At the DFT (r2SCAN) level, Mg3Pd5AuZn3 [Imm2, no. 44] shows a bulk modulus K of 128 GPa.
At the DFT (r2SCAN) level, Ca2Ir2GaGe [P4mm] shows a bulk modulus K of 75 GPa.
At the PET-OMat-S (machine-learned potential) level, SrLaAuGe [F-43m, no. 216] shows a bulk modulus K of 49 GPa.
According to PET-OMat-S (machine-learned potential), Ag2CuZn3 [Cmmm, no. 65] has a bulk modulus K of 92 GPa.
According to PET-OMat-S (machine-learned potential), Fe6CrMo2Mn3 [Immm, no. 71] has a bulk modulus K of 172 GPa.
At the DFT-PBEsol level, Ga2AlAsSe3 [Cm, no. 8] shows a bulk modulus K of 41 GPa.
At the PET-OMat-S (machine-learned potential) level, Y3Ag2Al [P-3m1, no. 164] shows a bulk modulus K of 63 GPa.
At the MACE-MPA-0 (machine-learned potential) level, Co2Ag5Al [P4mm, no. 99] shows a bulk modulus K of 102 GPa.
According to GFN1-xTB (tight binding), 1T-NbS2 has a bulk modulus K of 80 GPa. Measurements on NbS2 (3-layer polytype, R3m) find a bulk modulus of 57 GPa (powder X-ray diffraction in a diamond anvil cell to 14 GPa).
At the rVV10 level, In2Sb2S3Te3 [R3m, no. 160] shows a bulk modulus K of 36 GPa.
According to MACE-MPA-0 (machine-learned potential), BaAgCrTe3 [P2_1/m, no. 11] has a bulk modulus K of 32 GPa.
At the DFT (r2SCAN) level, HfTa [Pm-3m, no. 221] shows a bulk modulus K of 144 GPa.